Q: What does DFT (LDA) give for α-B in No. 166?
A: The atomic volume is 7.0 Å3/atom.
Experiment gives it a volume of 7.32 Å³/atom (diffraction).

Task: estimate the mBEEF result for Hf3TaPd2 in P4mm.
Answer: atomic volume 18.3 Å3/atom

Task: estimate the r2SCAN+rVV10 result for Cd2MnI6 in No. 162.
Answer: largest local spin magnetic moment μ_spin 4.638 Bohr magnetons

Q: What does hybrid DFT (HSE06) give for NiFe2ZnN in P4/mmm?
A: The calculated E_gap is 0.00 eV.

Task: estimate the SOGGA11 result for CaMgPtGe2 in No. 119.
Answer: formation enthalpy -0.77 eV/atom

Q: What does DFT (LDA) give for KLaGeF6 in No. 143?
A: The calculated E_gap is 4.53 eV.

Task: estimate the BEEF-vdW result for D022 TaNi3 in I4/mmm (-3.6% biaxial strain in the (001) plane).
Answer: atomic volume 12.0 Å3/atom
Experiment gives unstrained TaNi3 (I4/mmm) a volume of 12.26 Å³/atom (diffraction).

Task: estimate the RS-DDH result for CsRbCa2Sb2 in No. 99.
Answer: calculated Eg^dir 2.480 eV